First-principles data

- SmCo3B2 [P6/mmm]: PBEsol+SOC magnetic moment 0.80 μB/atom [measured: saturation moment per atom 0.03 μB (powder, 4.2 K, magnetization in fields to 5 T)]
- cubic vanadium oxide VO₂ [Fm3̄m], at the lattice parameters of WO₂: WC magnetic moment 0.33 μB/atom
- MnCdAl2 [I4/mmm]: HSE12s magnetic moment 0.00 μB/atom
- orthorhombic manganese boride MnB₄ [Immm]: HISS magnetic moment 0.15 μB/atom
- monoclinic iron bismuth fluoride FeBi₂F₈ [C2/m]: PBEsol+U+SOC magnetic moment 0.36 μB/atom
- rhombohedral Ca₂Co₃Cd intermetallic [R3̄m], uud state: PBEsol (remark: doubtful) magnetic moment 0.03 μB/atom
- orthorhombic sodium iron fluoride NaFeF₃ [Cmcm], +2% strain applied along the [010] axis: PBEsol magnetic moment 0.80 μB/atom
- BaSrMnZn2As2O2 [I4mm]: BEEF-vdW magnetic moment 0.54 μB/atom
- tetragonal strontium vanadium cobalt phosphide SrVCoP₂ [I4̄m2]: PBEsol magnetic moment 0.09 μB/atom
- tetragonal CrPt₃ intermetallic [I4/mmm], uudd state: PBEsol magnetic moment 0.00 μB/atom [measured: CrPt3 (Pm-3m): net moment 0.63 μB/atom (from the magnetisation, on an annealed alloy)]
- cubic cobalt indium germanide Co₂InGe [Fm3̄m]: PBEsol magnetic moment 0.33 μB/atom
- MoCrPt6 [P4/mmm], +2% biaxial strain in the (100) plane: PBEsol magnetic moment 0.52 μB/atom